Within PBE+U, the (11-20) surface of O2-LiCoO2 (P63mc) (7.0 Å film) is found to have a valence band maximum below the vacuum level of 4.7 eV.

In3NPAs (P3m1) was studied in DFT (PBE), where its calculated bandgap equals 0.0 eV.

CuPt-ordered InAlP2 was studied in LAK (remark: doubtful: it includes the strain energy of another functional's geometry), where its formation enthalpy equals -0.6 eV per atom.

A neutral Ta vacancy (site 2 of 2) in Ta3NbC4 (I4/mmm) (32-atom cell, from the pure elements) was studied in r2SCAN meta-GGA (remark: doubtful), where its defect formation energy equals 4.1 eV.

A film, in (11-20) orientation, of InAl2N3 (ca. 10 Å thick, in the ordered crystal's own setting, outermost In sites occupied by Ga) was studied in DFT (PBE), where its valence band maximum below the vacuum level equals 5.5 eV.

Within DFT (PBE), a MgCdTe2(11-20) slab (R3m) (film 11.6 angstroms in thickness) is found to have a nearest-neighbor distance averaged over all atoms of 2.793 angstrom, a film thickness (nucleus to nucleus) of 9.757 angstrom and a shortest interatomic distance d_min of 2.753 angstrom.

A neutral Li interstitial in NbWTe4 (P-6m2) (24-atom cell, from the pure elements) was studied in PET-MAD-S 1.6 (machine-learned potential) (remark: doubtful: it includes the strain energy of another functional's geometry), where its defect formation energy equals -1.0 eV.

Within revPBE, Li2InGa2As (P3m1) is found to have a DOS within ~0.4 eV of EF of 0.255 states/eV per atom.

Within DFT (PBE), a neutral O vacancy (next to 1 Ir and 2 Rh) in RhIrO4 (Cmmm) (24-atom cell, from the pure elements) is found to have a defect formation energy of 3.1 eV.

Cd4ZnSe5 (I-4m2) was studied in DFT (PBEsol), where its formation enthalpy equals -0.6 eV per atom.

FeNi3O4 (Pm-3m) was studied in DFT (PBE) (remark: not the ground state), where its formation enthalpy equals -0.6 eV per atom.

Within DFT (PBEsol), an AlB2-type CaGa2(11-20) slab (P6/mmm) (film 10.8 angstroms in thickness) (remark: doubtful: it includes the strain energy of another functional's geometry) is found to have a γ_surf of 1.2 J/m².

A two-dimensional structure of Ta3CrTe4Se4 was studied in PW91 (remark: not the ground state; doubtful: it includes the strain energy of another functional's geometry), where its formation enthalpy equals -0.5 eV per atom.

Within optB88-vdW, Nb6CN2 (P312) is found to have a calculated bandgap of 0.0 eV.

Within DFT-LDA, Fe2TeSO8F2 (C2) (remark: not the ground state) is found to have a largest single-site spin moment (m_max) of 3.989 μ_B.

Within rVV10, MnP-type ZrTe is found to have a V/N of 26 Å^3/atom. Experimentally, it has a volume of 24.20 Å³/atom (293 K, diffraction).

Within PBE+D3, a two-dimensional structure of Ge2S3Se (remark: doubtful) is found to have a CBM depth below vacuum of 5.8 eV.

Within SevenNet-l3i5 (machine-learned potential), NaLiNb2O6 (R3) is found to have a V/N of 13 Å^3/atom.

AlGaP2 (P-4m2) was studied in r2SCAN meta-GGA, where its highest zone-center phonon frequency of the computed cell equals 437.7 cm-1.

a NiAg3(111) slab (Pm-3m) (film 4.6 angstroms in thickness) was studied in DFT (PBEsol) (remark: doubtful), where its DOS within ~0.2 eV of EF equals 0.714 states/eV per atom.

Within SCAN, a two-dimensional structure of Ge2CO2 (I-4m2) (3 ML) (remark: doubtful) is found to have a hole effective mass mh* harmonically averaged over directions of 0.525 m_0.

Within PET-OMat-S (machine-learned potential), FePt2Ni (Pmmm) is found to have a K0 of 192 GPa.

a wurtzite SiGe(11-20) slab (H-terminated 7.8 Å slab) was studied in DFT (PBEsol), where its CBM depth below vacuum equals 3.1 eV.

Within DFT-LDA, a GaAl3As3Sb(010) slab (Cm) (film 10.2 angstroms in thickness) is found to have a CBM depth below vacuum of 4.7 eV.